With DFT (PBEsol), we obtain for tetragonal Mg$_{4}$SiGe (space group No. 123) (superlattice with 1/1 periodicity) an E$_{form}$ of -0.22 eV/atom.
With DFT (PBEsol), we obtain for orthorhombic Pt$_{2}$GeSi (space group No. 31) a DOS within ~0.4 eV of E$_{F}$ of 0.269 states/eV per atom.
With PBE+D3(BJ), we obtain for an atomically thin sheet of BiSbSTe$_{2}$ (parallel bilayer, Te-on-S stacking) (remark: doubtful) a computed min. direct gap of 0.445 eV.
Calculations on orthorhombic NbCoPtAl (space group No. 47) with MACE-MPA-0 (machine-learned potential) yield a B$_{0}$ of 198 GPa.
With DFT (PBE), we obtain for Ba2AgAuBi2 (space group P-6m2) (1 + 1 superlattice) an E$_{form}$ of -0.75 eV/atom.
With HSE06@PBE, we obtain for an atomically thin sheet of SnSb$_{2}$Se$_{2}$Te$_{2}$ (bilayer, parallel stacking, Te over Te) (remark: doubtful: the step to a band edge, which was taken from another method's bands, may not hold here) an ionization energy of 4.87 eV.
With SCAN, we obtain for hexagonal WSiC$_{2}$ (space group No. 186) a DOS within ~0.4 eV of E$_{F}$ of 0.417 states/eV per atom.
With DFT (PBEsol), we obtain for orthorhombic HfTiPd$_{2}$Cd$_{2}$Zn$_{2}$ (space group No. 25) (superlattice with 2/2 periodicity) a computed E$_{g}$ of 0.00 eV.
Calculations on orthorhombic In$_{2}$Al$_{2}$AsPSb$_{2}$ (space group No. 25) (superlattice with 1/1 periodicity) with DFT (PBE) yield a mass per unit volume of 4.564 g/cm3, an avg. NN distance r$_{NN}$ of 2.584 Å, a unit-cell parameter a of 4.301 Å, a b-axis length of 4.362 Å, a unit-cell parameter c of 12.28 Å and a mean separation ⟨d⟩ between arsenic and its 4 closest neighbors of 2.610 Å.
Calculations on tetragonal CsNaS (space group No. 129) with DFT (PBE) yield a mass per unit volume of 3.345 g/cm3, an avg. NN distance r$_{NN}$ of 3.125 Å, a unit-cell parameter a of 4.838 Å, a unit-cell parameter c of 7.975 Å and a mean separation ⟨d⟩ between sulfur and its 4 closest neighbors of 2.869 Å. As measured, it has a = 4.821, c = 7.856 Å (diffraction).
With HSEsol, we obtain for a sheet of In2S3 (two layers, turned 180°, S over In) (remark: doubtful) a CBM depth below vacuum of 5.85 eV.
Calculations on tetragonal AlInB$_{2}$Sb$_{4}$ (space group No. 115) (superlattice with 2/2 periodicity) with DFT (PBEsol) yield an E$_{form}$ of 0.36 eV/atom.
With PET-OMat-S (machine-learned potential), we obtain for Mn6AgZnC2 (space group P4/mmm) a B$_{0}$ of 107 GPa.
With PBE+D3(BJ), we obtain for an atomically thin sheet of Sb$_{2}$Te$_{3}$ (bilayer, parallel stacking, Te over Te) an interlayer binding energy of the bilayer of 0.246 J/m².
With MACE-MPA-0 (machine-learned potential), we obtain for tetragonal AgAuCu$_{2}$Sn$_{2}$ (space group No. 107) (superlattice with 1/1 periodicity) a Debye temperature Θ$_{D}$ from the average sound velocity of 168.4 K.
Calculations on orthorhombic Pb$_{2}$SSe (space group No. 31) with rVV10 (remark: doubtful) yield a CBM effective mass of 0.14 m0.